Simulation summary

According to r²SCAN+rVV10, rock-salt ScN in Fm-3m has a K0 of 217 GPa. Measurements on it find a bulk modulus of 221 GPa (powder, synchrotron XRD in a diamond anvil cell to 53.9 GPa). According to DFT (r2SCAN), the (1 1 1) facet of magnesium platinum germanide (Mg2Pt5Ge) in Cmmm has a surface energy per unit area of 1.7 J/m^2. According to r²SCAN+rVV10, SrGeO2 in Pmmn has a ρ of 4.19 g/cm3, an energy above the convex hull of competing phases of 178 meV atom⁻¹ and a cohesive energy of 5.20 eV/atom. At the hybrid DFT (HSE06) level, gallium molybdenum oxide (Ga2MoO6) in Pbcn shows a theoretical Eg^dir of 3.14 eV and a bandgap calculated with spin–orbit coupling (SOC) of 3.12 eV. At the r²SCAN+rVV10 level, lithium cerium selenide (LiCe3Se4) in Pm-3m (remark: the magnetic order is undecided) shows a magnetic moment per atom of 0.4 μ_B/atom. At the DFT (r2SCAN) level, the (3 1 1) facet of calcium palladium silicide (CaPd4Si2) in P4_2/mnm shows a surface energy per unit area of 1.4 J/m^2. At the DD-RSH-CAM with spin-orbit coupling level, chalcopyrite magnesium silicon arsenide shows a theoretical Eg^dir − Eg (DD-RSH-CAM) of 0.00 eV. At the DFT (r2SCAN) level, molybdenum nitride (Mo4N3) in P6_3/mmc shows a ρ of 9.28 g/cm3, an energy above the convex hull of competing phases of 40 meV atom⁻¹, a cohesive energy of 5.70 eV/atom and a Fermi-level density of states of 0.44 per eV per atom. At the DFT (r2SCAN) level, the (0 0 1) facet of Tb2ZrAl9 intermetallic in P4/mmm shows a surface energy per unit area of 1.3 J/m^2. According to HSE06+D3, Sn8Ge(SCN)7NSF8 in Cm (no spin) has a theoretical Eg^dir of 3.08 eV and a ρ of 3.44 g/cm3. According to RPBE, Ag6HgIn intermetallic in Amm2 (remark: on (011)) has a potential of zero charge (RPBE) of -0.55 V and a RPBE electric double-layer capacitance of 16.1 μF/cm². According to DFT (r2SCAN), titanium vanadium nitride (TiVN2) in P4/mmm has a largest atomic magnetic moment of 1.44 μB, a net magnetization of 0.00 T, a magnitude of the spin polarisation P at the Fermi energy of 0.00 % and a FM stabilisation energy against the most favourable competing order of -195 meV per magnetic atom. At the DFT (r2SCAN) level, potassium bismuth oxide (K3BiO3) in I-43m shows a r2SCAN high-frequency relative permittivity of 2.99. According to PET-MAD, by classical dynamics, yttrium rhodium silicide (Y3Rh2Si3) in Cmcm (temperature: 1200) has a linear thermal expansivity α averaged over 300–1200 K in MD with a foundation potential of 11.6 ×10⁻⁶ K⁻¹. According to DFT (r2SCAN), DyHO in R-3m has a depth of the in-gap state of the self-trapped hole of 1.57 eV and a self-trapped hole (STH) binding energy of 0.418 eV. According to DFT (r2SCAN), manganese gallium germanide (Mn3Ga9Ge) in P6_3/mmc has a ρ of 7.04 g/cm3, an energy above the convex hull of competing phases of 119 meV atom⁻¹, a cohesive energy of 3.03 eV/atom and a Fermi-level density of states of 0.40 per eV per atom.